First-principles data

DFT-PBEsol gives AlCu2InO4 (space group P-3m1) (-2.4% biaxial strain in the (0001) plane) a calculated electronic band gap of 0.66 eV.

DFT-PBEsol predicts that 3R-silver indium oxide (-3.6% biaxial strain in the (10-10) plane) has a calculated electronic band gap of 0.41 eV. In the lab, unstrained AgInO2 (α, delafossite, R-3m) shows a band gap of 1.92 eV.

HSE06@PBE predicts that aluminum oxide chloride (space group Pmmn, No. 59) (+2% uniaxial strain along [100], other dimensions held) has a calculated electronic band gap of 7.07 eV.

HSE03 predicts that gallium(III) phosphide (space group R-3m, No. 166) has a calculated electronic band gap of 1.29 eV. As measured, GaP (F-43m) has a band gap of 2.26 eV (300 K).

DFT-PBEsol gives Hf3VC2N2 (space group P3m1, No. 156) a calculated electronic band gap of 0.00 eV.

HSE06@PBE gives Ga2AlP3 (space group I-4m2, No. 119) (-0.5% uniaxial strain along [100]) a calculated electronic band gap of 2.23 eV.

PBE0@PBE gives LaYAl2O6 (space group R32, No. 155) (+2.4% biaxial strain in the (0001) plane) a calculated electronic band gap of 7.32 eV.

hybrid DFT (HSE06) predicts that MgGeN2 (space group R3m) has a calculated electronic band gap of 1.28 eV. As measured, MgGeN2 (Pna21) has a band gap of 4.28 eV (film, optical transmittance).